Q: What does r2SCAN+rVV10 give for RuPS in P21/c?
A: The B_0 is 190 GPa.

Q: What does r2SCAN+U give for Ge2VO6 in P42/mnm?
A: The magnetic moment per atom is 0.00 μB per atom.

Q: What does r2SCAN+rVV10 give for Na2Hf(OH)6 in R-3?
A: The volume per atom is 9.4 Å³ per atom.
As measured, it has a volume of 9.84 Å³/atom (diffraction).

Task: estimate the r2SCAN result for Ga3Ir(NO2)4(NO3)16 in P1 (remark: the magnetic order is undecided).
Answer: largest site-resolved magnetic moment 1.00 Bohr magnetons, μ_0M_s 0.02 T and ferromagnetic stabilization energy relative to the lowest competing magnetic order 0.0 meV per magnetic atom

Task: estimate the r2SCAN result for Cu8Ag(110) surface in I4/mmm.
Answer: specific surface energy 1.51 J m⁻²

Q: What does G₀W₀@r2SCAN give for BeHgGe2As4 in I-4 (start: r²SCAN)?
A: The lowest direct r2SCAN+G0W0 bandgap is 0.82 eV and the ΔE_g (direct minus fundamental, G0W0 from r²SCAN) is 0.00 eV.

Task: estimate the r2SCANh result for ZrTi15S32 in R-3m.
Answer: volume per atom 19.9 Å³ per atom

Task: estimate the RPA, on RPBE's structures result for rock-salt TaC(100) surface.
Answer: E_ads^RPA(CO) -0.57 eV

Q: What does r2SCAN give for CaNi in R-3m?
A: The volume per atom is 24.7 Å³ per atom.

Task: estimate the r2SCAN result for Ta3C2 in R-3m (no spin).
Answer: B_0 292 GPa

Q: What does r2SCAN give for CoGa15Si16O48 in P31m?
A: The formation energy from the elements is -2.43 eV/atom.

Q: What does r2SCAN+rVV10 give for KPN2 in I-42d?
A: The modulus of elasticity in shear is 59 GPa and the Young modulus is 157 GPa.

Q: What does r2SCAN give for CaMgAu in Pnma?
A: The magnetic moment per atom is 0.00 μB per atom.

Q: What does r2SCAN give for RaPt5 in P6/mmm?
A: The modulus of elasticity in shear is 62 GPa and the Young modulus is 164 GPa.

Task: estimate the r2SCAN result for HoIrCu in Imma.
Answer: B_0 159 GPa

Q: What does the study of doping limits (r2SCAN+rVV10, against HSE06's band edges) give for β-TeO2 in Pbca?
A: The CBM energy minus n-type Fermi-level pinning energy is 0.41 eV and the p-type doping limit relative to the valence band maximum is 0.61 eV.

Task: estimate the r2SCANh result for BiScSe3 in Pnma.
Answer: formation energy from the elements -1.21 eV/atom

Task: estimate the G₀W₀@r2SCAN result for alacranite (As8S9).
Answer: calculated minimum direct gap minus fundamental gap from G0W0, excluding exciton binding 0.00 eV

Q: What does r2SCAN give for CaZn2P2 in P-3m1?
A: The density is 4.07 g/cc, the signed distance to the hull of all other phases (positive above) is -104 meV per atom and the cohesive energy per atom is 3.21 eV/atom.

Task: estimate the r2SCANh result for Ag4Ga3Cr(SO4)8 in C2/m (remark: the magnetic order is undecided).
Answer: magnetic moment per atom 0.06 μB per atom

Task: estimate the r2SCAN+rVV10 result for Ge4TeSe3 in Pmn21.
Answer: formation energy from the elements -0.13 eV/atom

Q: What does r2SCAN+rVV10 give for C3S8 in P-1?
A: The modulus of elasticity in shear is 8 GPa and the Young modulus is 20 GPa.

Task: estimate the band alignment in G0W0 (on r2SCAN's bands) result for orthorhombic Ba2SiO4(010) surface.
Answer: ionization energy (G0W0) 7.15 eV and EA (G0W0) -0.37 eV

Task: estimate the r2SCAN+rVV10 result for Cd2Sn2As3P in C2.
Answer: modulus of elasticity in shear 27 GPa and Young modulus 70 GPa

Task: estimate the r2SCAN result for ScIrSb in Pnma.
Answer: formation energy from the elements -0.88 eV/atom

Q: What does r2SCAN+rVV10 give for interstitial N (N(i)) in Pr3Th5As8 in R-3m (remark: 4f moments left out)?
A: The volume change on inserting one N atom is 7.7 Å³ and the M_tot(host cell + one N atom) − M_tot(host cell) is 0.00 Bohr magnetons.

Q: What does HSE06 give for CdTi2O5 in Cmcm?
A: The calculated E_g^dir is 4.35 eV and the calculated band-gap energy (incl. SOC) is 4.23 eV.

Task: estimate the DD-r2SCANH with spin-orbit coupling result for AgMgF3 in Pnma.
Answer: calculated energy gap 6.78 eV

Task: estimate the r2SCAN+rVV10 result for Ga4SbAs3 in P-43m.
Answer: elongation of the Wulff polyhedron 1, flatness of the minimum-surface-energy crystal shape 1, relative area of the most exposed facet family in the Wulff construction 91 %, weighted surface energy γ̄ (Wulff shape) 0.782 J m⁻², formation energy of a 5 nm nanoparticle -0.201 eV/atom and sphericity (Wulff construction) 0.92

Q: What does r2SCAN give for InS in Pnnm?
A: The modulus of elasticity in shear is 19 GPa and the Young modulus is 47 GPa.

Task: estimate the r2SCAN+rVV10 result for Y2GaTe in P63/mmc.
Answer: modulus of elasticity in shear 31 GPa and Young modulus 79 GPa

Task: estimate the an estimate of Ce³⁺'s light (r2SCAN+U ΔSCF and a learned potential's force constants, scaled to measurement) result for SrAl2Se4 in Cccm.
Answer: est. Ce(III) 5d-to-4f transition energy in emission 3.02 eV